First-principles data

| formula | symmetry | method | result | experiment |
|---|---|---|---|---|
| rhombohedral CaF3Tl | No. 161 | HSE | calculated smallest direct gap 5.72 eV; ρ 5.57 g cm⁻³; decomposition energy ΔE_d (compound minus competing phases) 21 meV atom⁻¹ | - |
| RuSiS | Pmn21 | HSE | calculated smallest direct gap 1.70 eV | - |
| cubic F3RbV | No. 221 | r²SCAN | calculated smallest direct gap 2.93 eV | - |
| triclinic Al2BaSiTe6 | No. 1 | HSE | calculated smallest direct gap 2.44 eV | - |
| monoclinic N3PSi | No. 9 | HSE | calculated smallest direct gap 5.85 eV; ρ 3.00 g cm⁻³; decomposition energy ΔE_d (compound minus competing phases) 13 meV atom⁻¹ | - |
| rhombohedral NaO3Ta | No. 148 | HSE | calculated smallest direct gap 6.40 eV | NaO3Ta (perovskite, Pnma): band gap = 4.0 eV (approximate) |
| orthorhombic Br6NaO2U2 | No. 71 | r2SCAN+rVV10 | calculated smallest direct gap 0.48 eV | - |
| tetragonal HgO2Rb2 | No. 139 | HSE | calculated smallest direct gap 3.65 eV | - |
| cubic Br6TeTl2 | No. 225 | HSE | calculated smallest direct gap 2.64 eV | Br6TeTl2 (P4/mnc): optical gap = 2.06 eV (optical) |
| CuSc3SiS7 | P63 | r2SCANh | calculated smallest direct gap 2.51 eV; ρ 3.42 g cm⁻³; decomposition energy ΔE_d (compound minus competing phases) 96 meV atom⁻¹ | - |
| Sr2Mn2OSe2F2 | I4/mmm | HSE | calculated smallest direct gap 3.11 eV | - |
| monoclinic Ba2(OH)4·3H2O | No. 6 | HSE | calculated smallest direct gap 5.55 eV | - |
| tetragonal Cl6FeMn2 | No. 136 | r2SCAN+U | calculated smallest direct gap 3.26 eV | - |
| RbAuSe2 | Immm | r2SCAN+rVV10 | calculated smallest direct gap 0.86 eV | - |
| Rb2SrV4O12 | P4/mmm | r2SCAN+rVV10 | calculated smallest direct gap 3.02 eV | - |
| triclinic IO5Sc | No. 2 | HSE | calculated smallest direct gap 3.65 eV | - |
| trirutile-type F6Li2Ti | - | HSE | calculated smallest direct gap 6.90 eV; ρ 3.00 g cm⁻³; decomposition energy ΔE_d (compound minus competing phases) -33 meV atom⁻¹ | - |
| CsSbF6 | P6322 | r²SCAN | calculated smallest direct gap 6.59 eV | - |
| hexagonal Cu2Li2P2Sr | No. 194 | HSE | calculated smallest direct gap 1.42 eV; ρ 4.16 g cm⁻³ | - |
| tetragonal As2FeKMn | No. 119 | HSE | calculated smallest direct gap 1.16 eV | - |
| BaMgSiS4 | I222 | HSE | calculated smallest direct gap 4.43 eV | - |
| BaHgOSe | P63mc | HSE | calculated smallest direct gap 1.47 eV | - |
| cubic AlBr6Cs2Na | No. 225 | HSE | calculated smallest direct gap 3.80 eV; ρ 3.97 g cm⁻³; decomposition energy ΔE_d (compound minus competing phases) 54 meV atom⁻¹ | - |
| rhombohedral CsF6K2Rh | No. 160 | HSE | calculated smallest direct gap 4.67 eV | - |